SCAN gives β-carborundum ((001)-plane biaxial strain: -1%) a theoretical minimum vertical band gap of 5.065 eV. Experimentally, unstrained SiC (3C, F-43m) has a smallest direct gap of 6.0 eV (298 K). optB88-vdW gives cubic tripotassium bismuthide a theoretical minimum vertical band gap of 0.338 eV. DFT-PBE gives SnCs$_{2}$Br$_{3}$I$_{3}$ (Fmm2, No. 42) ((001)-plane biaxial strain: +2.25%) a theoretical minimum vertical band gap of 0.588 eV. In the lab, unstrained SnCs2Br3I3 (cubic, Fm-3m) shows a band gap of 1.43 eV. DFT-PBE predicts that Zr$_{2}$SnCaO$_{6}$ (P4/mmm, No. 123) has a theoretical minimum vertical band gap of 2.732 eV. rSCAN gives ordered Al$_{0.25}$In$_{0.5}$Ga$_{0.25}$As (P$\bar{4}$2m, No. 111) (uniaxial [001] strain of -0.8%) a theoretical minimum vertical band gap of 0.743 eV. r2SCAN0 predicts that V$_{2}$InYO$_{8}$ (I$\bar{4}$, No. 82) has a theoretical minimum vertical band gap of 4.635 eV. DFT-HSE06 predicts that rutile titania (P4$_{2}$/mnm, No. 136) has a theoretical minimum vertical band gap of 3.372 eV. In the lab, TiO2 (P42/mnm) shows a smallest direct gap of 3.2 eV (rutile). DFT-PBEsol gives ordered K$_{0.5}$Na$_{0.5}$MgAs (P4mm, No. 99) ((100)-plane biaxial strain: +1.5%) a theoretical minimum vertical band gap of 0.830 eV. PBE0@PBE gives demicheleite-(I) (bismuth sulfide iodide) (uniaxial [010] strain of -1.5%) a theoretical minimum vertical band gap of 3.147 eV. Experimentally, unstrained BiSI (Pnma) has a smallest direct gap of 1.63 eV (room-temperature photoluminescence peak). GW (G0W0 from PBE) gives KNaLi2Se2 (P4mm) (+1% biaxial strain in the (001) plane) a theoretical minimum vertical band gap of 3.644 eV. r2SCAN+rVV10 predicts that BiTiO$_{3}$ (R$\bar{3}$, No. 148) has a theoretical minimum vertical band gap of 1.101 eV. DFT (LDA) predicts that ordered ZrSe$_{1.5}$S$_{0.5}$ (Cm, No. 8) (under biaxial strain of +1% in the (100) plane, other dimensions fixed) (remark: doubtful: the gap is so narrow that the bands may be crossed or inverted) has a theoretical minimum vertical band gap of 0.195 eV.